Computed values

Sn3Si6C [No. 44], at 1 GPa
functional: r²SCAN
length of lattice vector a: 3.891 Å
cell length b: 3.915 Å
c-axis length: 28.26 Å
density: 4.141 g/cm^3
average distance from each atom to its closest neighbor: 2.335 Å
shortest Sn–X distance (X in the first shell): 2.293 Å

Mg3ZnCd [No. 44], at 1.5 GPa
functional: r²SCAN
length of lattice vector a: 4.573 Å
cell length b: 7.854 Å
c-axis length: 5.621 Å
density: 4.124 g/cm^3
average distance from each atom to its closest neighbor: 2.710 Å
shortest Mg–X distance (X in the first shell): 2.681 Å

K2NiF4-type dicalcium silicate [No. 139], +1.6% uniaxial strain along [110]
functional: r²SCAN
length of lattice vector a: 3.595 Å
c-axis length: 11.57 Å
density: 3.824 g/cm^3
average distance from each atom to its closest neighbor: 1.942 Å
shortest O–X distance (X in the first shell): 1.796 Å
maximum distance from O to its first-shell neighbors: 1.798 Å
experiment: unstrained Ca2SiO4 (I4/mmm): a = 3.564, c = 11.66 Å (powder); unstrained Ca2SiO4 (phase not stated): density = 3.28 g/cm³ (293 K)

lithium zinc nitride [No. 216], -1% uniaxial strain along [111]
functional: GGA-PBEsol
length of lattice vector a: 4.851 Å
density: 5.022 g/cm^3
average distance from each atom to its closest neighbor: 2.083 Å
shortest Zn–X distance (X in the first shell): 2.086 Å
maximum distance from Zn to its first-shell neighbors: 2.105 Å
average strain perpendicular to the loading direction: 0.253 %
experiment: unstrained LiZnN (antifluorite type, F-43m): density = 4.61 g/cm³; unstrained LiZnN (fluorite type, F-43m): a = 4.877 Å

SrCu2O2 [No. 141], -0.8% uniaxial strain along [110]
functional: r²SCAN
length of lattice vector a: 5.446 Å
c-axis length: 9.812 Å
density: 5.632 g/cm^3
average distance from each atom to its closest neighbor: 1.957 Å
shortest O–X distance (X in the first shell): 1.833 Å
maximum distance from O to its first-shell neighbors: 1.833 Å
experiment: unstrained SrCu2O2 (I41/amd): a = 5.48 Å (single crystal, X-ray diffraction), density = 5.54 g/cm³ (single crystal, X-ray density, X-ray diffraction)

Au3Ag [No. 25]
functional: r²SCAN
length of lattice vector a: 2.897 Å
cell length b: 4.826 Å
c-axis length: 5.009 Å
density: 16.57 g/cm^3
average distance from each atom to its closest neighbor: 2.889 Å

Li2ScTlS2Se2 [P1], -2.25% uniaxial strain along [010]
functional: HSE
length of lattice vector a: 5.925 Å
cell length b: 5.749 Å
c-axis length: 7.147 Å
density: 4.051 g/cm^3
average distance from each atom to its closest neighbor: 2.488 Å
shortest Tl–X distance (X in the first shell): 2.554 Å

thortveitite-type yttrium disilicate, +1.5% biaxial strain in the (100) plane
functional: r²SCAN
length of lattice vector a: 6.818 Å
cell length b: 9.126 Å
c-axis length: 4.804 Å
density: 3.938 g/cm^3
average distance from each atom to its closest neighbor: 1.747 Å
shortest O–X distance (X in the first shell): 1.628 Å
experiment: Y2Si2O7 (C2/m): a = 6.873, b = 8.97, c = 4.718 Å (298 K, on the paper's own axes); unstrained Y2Si2O7 (β, C2/m): density = 4.02 g/cm³ (theoretical (X-ray) density)

PdSn2 [Fm-3m]
functional: r²SCAN
length of lattice vector a: 6.481 Å
density: 8.390 g/cm^3
average distance from each atom to its closest neighbor: 2.806 Å

Cu3Si2 [No. 166]
functional: r²SCAN
length of lattice vector a: 2.681 Å
c-axis length: 29.39 Å
density: 6.719 g/cm^3
average distance from each atom to its closest neighbor: 2.467 Å
shortest Cu–X distance (X in the first shell): 2.456 Å
maximum distance from Cu to its first-shell neighbors: 2.681 Å

Ag4SnSb [No. 123]
functional: r²SCAN
length of lattice vector a: 3.771 Å
c-axis length: 8.596 Å
density: 9.126 g/cm^3
average distance from each atom to its closest neighbor: 2.850 Å

Mg2Cd3STe4 [R3m]
functional: HSE
length of lattice vector a: 4.504 Å
c-axis length: 55.39 Å
density: 4.753 g/cm^3
average distance from each atom to its closest neighbor: 2.729 Å

TiNbMoAl [No. 99]
functional: r²SCAN
length of lattice vector a: 3.269 Å
c-axis length: 6.140 Å
density: 6.674 g/cm^3
average distance from each atom to its closest neighbor: 2.748 Å
experiment: TiNbMoAl (bcc, Im-3m): density = 6.5 g/cm³

GdIr2Ga2 [No. 139]
functional: GGA-PBEsol
length of lattice vector a: 4.196 Å
c-axis length: 9.973 Å
density: 12.88 g/cm^3
average distance from each atom to its closest neighbor: 2.602 Å
shortest Ir–X distance (X in the first shell): 2.450 Å
maximum distance from Ir to its first-shell neighbors: 2.450 Å

SnSb3 [No. 25]
functional: r²SCAN
length of lattice vector a: 4.300 Å
cell length b: 6.081 Å
c-axis length: 4.658 Å
density: 6.599 g/cm^3
average distance from each atom to its closest neighbor: 2.915 Å
average distance from Sb to its 6 nearest neighbors: 3.140 Å

copper(III) fluoride [No. 167]
functional: r²SCAN
length of lattice vector a: 5.039 Å
c-axis length: 12.93 Å
density: 4.226 g/cm^3
average distance from each atom to its closest neighbor: 1.869 Å